DFT results

compound & space group & case & method & remark & result & observed \\
\hline
CaZr2Ir2 & I4/mmm & +3% biaxial strain in the (001) plane & DFT (PBEsol) & - & softest optical mode frequency at q = 0 (negative if unstable) 96.23 cm⁻¹ & - \\
MnP-type nickel monosilicide & - & ε_[100] = -1%, uniaxial & DFT (PBEsol) & without LO-TO splitting & highest Γ-point phonon frequency 411 cm⁻¹ & NiSi (Pnma): highest zone-centre phonon 398 cm⁻¹ (film, Raman scattering at room temperature) \\
V$_{5}$Mo & P-3m1 & (0001) biaxial strain, ε = +1.2% & OFR2 & doubtful & elastic strain energy 1.936 meV/atom & - \\
Hf$_{2}$ZrNb$_{6}$Mo$_{3}$ & Cmmm & - & hybrid DFT (HSE06) & - & DOS near E$_{F}$ (about ±0.4 eV) 0.908 states/eV per atom; ΔE$_{mix}$ vs. P4/mmm HfNb$_{2}$Mo and P4/mmm ZrNb$_{2}$Mo 0.601 meV/atom & - \\
Nb$_{2}$AlC & R-3m & - & DFT (r2SCAN) & - & ΔH$_{f}$ -0.5 eV per atom & - \\
CsKLi$_{2}$Sn$_{2}$S$_{4}$ & Cm & - & DFT (PBEsol) & - & hole effective mass (harmonic mean over directions) 1.534 m_e; polycrystalline shear modulus in the Voigt-Reuss-Hill approximation 8.81 GPa; VRH-averaged elastic modulus E 22.45 GPa; highest Γ-point phonon frequency of the simulation cell 450.4 cm⁻¹; Poisson's ratio (Voigt–Reuss–Hill average) 0.274; speed of sound (longitudinal, polycrystalline) 2.882 km/s & - \\
K$_{2}$MoOBr$_{5}$ & I4mm & - & DD-PBE0 & - & total magnetic moment per atom 0.1 μ_B/atom & - \\
AgTaTe$_{3}$ & Cmcm & - & DFT (PBEsol) & - & K$_{0}$ 68 GPa & - \\
CdZn$_{2}$Te$_{3}$ & P31m & - & Stillinger-Weber (force field) & - & polycrystalline shear modulus in the Voigt-Reuss-Hill approximation 20.99 GPa; VRH-averaged elastic modulus E 55.36 GPa; elastic tensor component C$_{11}$ 84.85 GPa; elastic tensor component C$_{12}$ 39.05 GPa; elastic tensor component C$_{13}$ 33.17 GPa; elastic tensor component C$_{33}$ 78.24 GPa & - \\
rhombohedral BTO & - & - & DFT (PBEsol) & doubtful: two programs disagree under PBEsol & refractive index difference n$_{e}$ − n$_{o}$ -0.090 & BaTiO3 (P4mm): size of the birefringence 0.097 (single crystal, at 450 nm) \\
Zr$_{2}$N$_{2}$Se & P6$_{3}$/mmc & at 8 GPa & hybrid DFT (HSE06) & without LO-TO splitting & highest Γ-point phonon frequency 683 cm⁻¹ & - \\
RhAlCl6 & C2 & - & HSE06+D3 & - & lattice constant a 5.948 angstrom; lattice constant b 10.30 angstrom; c-axis lattice parameter 6.227 angstrom; crystal density 3.132 g/cm3; average nearest-neighbor distance 2.318 angstrom; β (conventional cell) 107.8 degrees & - \\
tetragonal RbK2NbO4 & I-42m & - & DFT (PBEsol) & - & cell volume per atom 22 Å^3/atom & - \\
AlSe & Fm-3m & - & HSE06+D3(BJ) & - & DOS near E$_{F}$ (about ±0.2 eV) 0.384 states/eV per atom; average v$_{F}$ 9.749 10⁵ m/s; ΔE (vs. R3m phase) 298.6 meV/atom & - \\
BiSbAs$_{2}$ & R3m & ε_[1-100] = -1%, uniaxial & HSE06+D3(BJ) & - & cell volume per atom 26 Å^3/atom & - \\
RbAgS & P4/nmm & - & AM05 & - & theoretical energy band gap 0.7 eV & - \\